PET-MAD-S 1.6+D3(BJ) (machine-learned potential) run on tetragonal ZnBAlS₄ (space group I4̄) finished: minimum optical phonon frequency ω_min at the Γ point (imaginary modes negative) = 125.1 cm-1
MACE-MPA-0 (machine-learned potential) run on CuAu-type LiBi finished: minimum optical phonon frequency ω_min at the Γ point (imaginary modes negative) = 157.9 cm-1
PET-OMat-S (machine-learned potential) run on hcp iron finished: minimum optical phonon frequency ω_min at the Γ point (imaginary modes negative) = 257.4 cm-1
DFT (PBEsol) run on Sn3SeTe2 (space group P-3m1), -1.5% biaxial strain in the (0001) plane finished: minimum optical phonon frequency ω_min at the Γ point (imaginary modes negative) = 33.81 cm-1
r2SCAN+D3(BJ) run on rutile magnesium fluoride, ε_biax = -1.2% in the (001) plane finished: minimum optical phonon frequency ω_min at the Γ point (imaginary modes negative) = 66.24 cm-1, mean electronic dielectric constant ε∞ = 1.959, orientationally averaged refractive index in the long-wavelength limit = 1.400, birefringence Δn (ne − no) = 0.014 [measured: unstrained MgF2 (P42/mnm): refractive index = 1.34 (polycrystal, at 5000 nm), size of the birefringence = 0.012 (single crystal, green light, optically positive); unstrained MgF2 (rutile, P42/mnm): electronic permittivity = 1.91]
DFT (PBE) run on YPtSb (space group F-43m), +1% biaxial strain in the (001) plane finished: minimum optical phonon frequency ω_min at the Γ point (imaginary modes negative) = 115.3 cm-1
EAM (force field) run on Fe2CoPd (space group P2/m) finished: minimum optical phonon frequency ω_min at the Γ point (imaginary modes negative) = 76.60 cm-1
DFT (PBEsol) run on α-silicon nitride (space group P31c) finished: minimum optical phonon frequency ω_min at the Γ point (imaginary modes negative) = 190.9 cm-1, mean electronic dielectric constant ε∞ = 4.330, orientationally averaged refractive index in the long-wavelength limit = 2.081, birefringence Δn (ne − no) = -0.014 [measured: refractive index = 2.1 (α, single crystal); Si3N4 (amorphous): electronic permittivity = 3.8]
DFT (PBEsol) run on trigonal GaAlN₂ (space group P3m1), ε_biax = -1% in the (0001) plane finished: minimum optical phonon frequency ω_min at the Γ point (imaginary modes negative) = 178.7 cm-1, mean electronic dielectric constant ε∞ = 5.089, orientationally averaged refractive index in the long-wavelength limit = 2.256, birefringence Δn (ne − no) = 0.051 [measured: Al0.5Ga0.5N (alloy, P63mc): electronic permittivity = 4.4 (film, in the basal plane, infrared ellipsometry)]
PBE+D3(BJ) run on trigonal WMoS₃Se (space group P3m1), ε_biax = -4.5% in the (0001) plane, all other strains zero finished: minimum optical phonon frequency ω_min at the Γ point (imaginary modes negative) = 40.61 cm-1, mean electronic dielectric constant ε∞ = 13.32, orientationally averaged refractive index in the long-wavelength limit = 3.650
MACE-MPA-0 (machine-learned potential) run on monoclinic Ag₂ZnO₂ (space group P2₁/c) finished: minimum optical phonon frequency ω_min at the Γ point (imaginary modes negative) = 32.56 cm-1
PET-OMat-S+D3(BJ) (machine-learned potential) run on AlB5N5Sb (space group Cm) finished: minimum optical phonon frequency ω_min at the Γ point (imaginary modes negative) = 52.72 cm-1
SevenNet-0+D3(BJ) (machine-learned potential) run on SbGaAs2 (space group R3m) finished: minimum optical phonon frequency ω_min at the Γ point (imaginary modes negative) = 25.61 cm-1
MACE-MPA-0 (machine-learned potential) run on Hg3PbTe4 (space group Cm) finished: minimum optical phonon frequency ω_min at the Γ point (imaginary modes negative) = 18.67 cm-1
SevenNet-l3i5 (machine-learned potential) run on monoclinic In₃AlGaN₂P₃ (space group Cm) finished: minimum optical phonon frequency ω_min at the Γ point (imaginary modes negative) = 57.28 cm-1
MACE-MPA-0 (machine-learned potential) run on orthorhombic ScWPt₂ (space group Amm2) finished: minimum optical phonon frequency ω_min at the Γ point (imaginary modes negative) = 51.09 cm-1
DFT (PBEsol) run on monoclinic GeSi₇ (space group Pm), shear strain of +4.5% between the [010] and [100] directions finished: minimum optical phonon frequency ω_min at the Γ point (imaginary modes negative) = 76.61 cm-1
PBE+D3(BJ) run on trigonal PbSiP₂ (space group P3m1), at p = 2 GPa finished: minimum optical phonon frequency ω_min at the Γ point (imaginary modes negative) = 49.99 cm-1
DFT (PBEsol) run on Co2ZnC (space group Fm-3m) finished: minimum optical phonon frequency ω_min at the Γ point (imaginary modes negative) = -323.7 cm-1
PET-MAD-S 1.6 (machine-learned potential) run on cubic TiNiSi (space group F4̄3m), ε_biax = -1.2% in the (110) plane finished: minimum optical phonon frequency ω_min at the Γ point (imaginary modes negative) = 316.1 cm-1
non-SCC DFTB+LJ (tight binding) run on molybdenum disulphide, 2D sheet, uniaxial strain of +1% parallel to the shortest primitive vector finished: minimum optical phonon frequency ω_min at the Γ point (imaginary modes negative) = 479.1 cm-1
PET-MAD-S 1.6 (machine-learned potential) run on tetragonal tantalum dioxyfluoride (space group P4/mmm), -2.4% uniaxial deformation along [001] finished: minimum optical phonon frequency ω_min at the Γ point (imaginary modes negative) = -120.8 cm-1
PET-OMat-S (machine-learned potential) run on orthorhombic ScNbGe₂ (space group Amm2) finished: minimum optical phonon frequency ω_min at the Γ point (imaginary modes negative) = 51.39 cm-1
DFT (PBEsol) run on wurtzite aluminum arsenide finished: minimum optical phonon frequency ω_min at the Γ point (imaginary modes negative) = 66.85 cm-1
DFT (PBE) run on alpha-aluminium fluoride finished: minimum optical phonon frequency ω_min at the Γ point (imaginary modes negative) = 69.41 cm-1, mean electronic dielectric constant ε∞ = 1.938, orientationally averaged refractive index in the long-wavelength limit = 1.392, birefringence Δn (ne − no) = 0.001 [measured: refractive index = 1.38 (average index)]
PBE+D3(BJ) run on In3GaSe4 (space group P3m1), +1% uniaxial strain along [0001], other dimensions held finished: minimum optical phonon frequency ω_min at the Γ point (imaginary modes negative) = 17.53 cm-1
PET-OMat-S (machine-learned potential) run on orthorhombic NbTi₂VO₈ (space group Cmm2) finished: minimum optical phonon frequency ω_min at the Γ point (imaginary modes negative) = 13.36 cm-1
MACE-MPA-0 (machine-learned potential) run on rhombohedral BaBi₂HfO₆ (space group R32) finished: minimum optical phonon frequency ω_min at the Γ point (imaginary modes negative) = -246.4 cm-1
DFT (PBE) run on Cd3Tl (space group R-3m) finished: minimum optical phonon frequency ω_min at the Γ point (imaginary modes negative) = 18.77 cm-1
PET-OMat-S (machine-learned potential) run on trigonal HgMg₃S₂Te₂ (space group P3m1) finished: minimum optical phonon frequency ω_min at the Γ point (imaginary modes negative) = 23.39 cm-1
DFT (PBE) run on tetragonal BTO (space group P4mm), at p = 7.5 GPa finished: minimum optical phonon frequency ω_min at the Γ point (imaginary modes negative) = -108.0 cm-1
PET-OMat-S+D3(BJ) (machine-learned potential) run on hexagonal chromium disilicide finished: minimum optical phonon frequency ω_min at the Γ point (imaginary modes negative) = 216.4 cm-1